r2SCAN+D3(BJ)-ATM gives NbZrCN (P4mm) (ordering with P4mm symmetry, 33% of pairs unlike) a volume per atom of 11.7 A^3/atom.
r2SCAN gives W2Ta (Fmmm) a volume per atom of 16.4 A^3/atom.
PBE gives InAlAsSb (R3m) a volume per atom of 29.8 A^3/atom.
PBEsol gives Nb4VN5 (I4/mmm) a volume per atom of 10.2 A^3/atom.
PBEsol predicts that Mn2ScSb2 (P-3m1) has a volume per atom of 21.1 A^3/atom.
MACE-MPA-0 (machine-learned potential) gives Li2Si (R-3m) (-1% [0001] uniaxial strain) a volume per atom of 16.9 A^3/atom.
MACE-MPA-0 (machine-learned potential) gives CoRh (P4/mmm) a volume per atom of 12.8 A^3/atom.
PBE+D3(BJ) gives PtNiTe2 (R3m) (+1% biaxial strain in the (0001) plane) a volume per atom of 20.7 A^3/atom.
PBEsol predicts that Ga2AlN3 (P3m1) has a volume per atom of 11.1 A^3/atom.
PBEsol gives ordered AlAs0.5Sb0.5 (P3m1) a volume per atom of 26.0 A^3/atom.
PET-OMat-S (machine-learned potential) gives GaMn2CrN (P4/mmm) a volume per atom of 11.0 A^3/atom.
PET-OMAD-S (machine-learned potential) predicts that TlAgTe (Pnma) ((001) plane strained biaxially by -0.8%) has a volume per atom of 26.8 A^3/atom. In experiments on unstrained TlAgTe (Pnma), the volume is 27.44 Å³/atom (diffraction).
r2SCAN+rVV10 gives Pb2Si4CGe5 (P3m1) a volume per atom of 21.6 A^3/atom.
LDA predicts that K2Ca2AsP (P4mm) has a volume per atom of 30.4 A^3/atom.
MEAM (force field) gives D022 Pd3V (I4/mmm) ((001) plane strained biaxially by -2.4%) a volume per atom of 14.4 A^3/atom. In experiments on unstrained Pd3V (I4/mmm), the volume is 14.34 Å³/atom (diffraction).
WC predicts that Ru7Si4 (P-6m2) has a volume per atom of 14.1 A^3/atom.
PBEsol gives cubic ReO3 (Pm-3m) a volume per atom of 13.4 A^3/atom. Experimentally, ReO3 (Pm-3m) has a volume of 13.02 Å³/atom (diffraction).
PBE predicts that TiAgSc2N4 (P-6m2) ((0001) plane strained biaxially by -1.5%) has a volume per atom of 13.0 A^3/atom.
SevenNet-0 (machine-learned potential) predicts that ordered In0.25Ga0.75N (Amm2) has a volume per atom of 12.8 A^3/atom.
LAK predicts that ScInO3 (P3m1) has a volume per atom of 12.1 A^3/atom.
LAK gives δ-WN (P-6m2) a volume per atom of 10.3 A^3/atom. Measurements on it find a volume of 10.23 Å³/atom (diffraction).
PET-OMAD-S+D3(BJ) (machine-learned potential) predicts that ordered WSe1.25Te0.75 (Cm) ((100) plane strained biaxially by -0.8%) has a volume per atom of 20.2 A^3/atom.
MACE-MPA-0 (machine-learned potential) predicts that NiPtSi2 (Pmc21) has a volume per atom of 13.7 A^3/atom.
r2SCAN gives gamma-CuBr (F-43m) a volume per atom of 22.9 A^3/atom. In experiments on it, the volume is 23.03 Å³/atom (diffraction).
PBE gives Al2LaKAs2 (Pm) a volume per atom of 32.1 A^3/atom.
PBE gives ScY2AsN4 (Pmm2) a volume per atom of 15.6 A^3/atom.
PBE gives Sn2InCu3Ag2 (Pm) a volume per atom of 18.7 A^3/atom.
EAM (force field) gives Co3Ta (R-3m) (+3% [0001] uniaxial strain) a volume per atom of 12.4 A^3/atom. In experiments on unstrained Co3Ta (R-3m), the volume is 12.21 Å³/atom (diffraction).
PBE predicts that SnPbK2Br6 (P4/mmm) has a volume per atom of 41.6 A^3/atom.
MACE-MPA-0 (machine-learned potential) gives Cd2STe (P3m1) a volume per atom of 31.5 A^3/atom.
LDA predicts that Al2GaInO6 (Cm) ((001) plane strained biaxially by -1%) has a volume per atom of 10.0 A^3/atom.
PBE gives ordered Ge0.2Si0.8C (Cm) (+1.5% [010] uniaxial strain) a volume per atom of 10.9 A^3/atom.